Compound & Symmetry & Theory & Remark & Formation energy [eV per atom] & experiment \\
\hline
Ba2Te2SeS3 & Fmm2 & HSE06 & - & -1.1 & - \\
NiAuIn & F-43m & r²SCAN & - & -0.1 & - \\
In2IBr & C2/m & HSE06 & doubtful: it includes the strain energy of another functional's geometry & -0.6 & - \\
tetragonal CdGeSe₂ & No. 123 & rVV10 & - & -0.4 & - \\
tetragonal AgInAt₄ & No. 82 & GGA-PBEsol & - & -0.4 & - \\
orthorhombic Al₃NbO₇ & No. 63 & HSE06 & - & -2.7 & - \\
La2N & P4/mmm & GGA-PBEsol & - & -0.9 & - \\
cubic barium aluminum tantalate (Ba₂AlTaO₆) & No. 225 & BLYP & doubtful: it includes the strain energy of another functional's geometry & -3.2 & - \\
tetragonal BeCdGe₂Bi₄ & No. 82 & GGA-PBEsol & - & 0.2 & - \\
monoclinic SrCaSn₃O₈ & No. 8 & GGA-PBEsol & - & -2.2 & - \\
tetragonal RuRh₄Al₅ & No. 123 & GGA-PBEsol & - & -1.0 & - \\
cubic Cu₃AsSe₄ & No. 215 & HSE06 & - & -0.2 & Cu3AsSe4 (I-42m): formation enthalpy = -146.3 kJ/mol (powder, 298 K, EMF) \\
rhombohedral Ca₃Sc₄O₉ & No. 146 & GGA-PBEsol & - & -3.4 & - \\
Ga4PAs2Sb & I-42m & LDA & doubtful: it includes the strain energy of another functional's geometry & -0.3 & - \\
hexagonal Be₂Nb & No. 191 & HSE06 & - & -0.2 & Be2Nb (Fd-3m): formation enthalpy = -61.09 kJ/mol (298.15 K) \\
monoclinic CsRbP₂F₈ & No. 5 & SevenNet-l3i5+D3(BJ) (machine-learned potential) & - & -2.6 & - \\
cubic NiAu₃Al₈ & No. 221 & r2SCAN+rVV10 & - & -0.5 & - \\
tetragonal AgCu₂AsTe₄ & No. 121 & optB88-vdW & doubtful: it includes the strain energy of another functional's geometry & 0.0 & - \\
Al4NPAs2 & I-4 & r²SCAN & - & -0.8 & - \\
cubic TaRuPt₄ & No. 216 & AM05 & doubtful: it includes the strain energy of another functional's geometry & 0.0 & - \\
tetragonal CdMg₄S₄Se & No. 119 & LDA & - & -1.2 & - \\
rhombohedral PdPbF₆ & No. 166 & GGA-PBEsol & - & -1.7 & - \\
Rb2TaSCl5 & I4mm & rSCAN & doubtful: it includes the strain energy of another functional's geometry & -1.9 & - \\
orthorhombic Sc₂HfPt₃ & No. 71 & SOGGA11 & - & -1.3 & - \\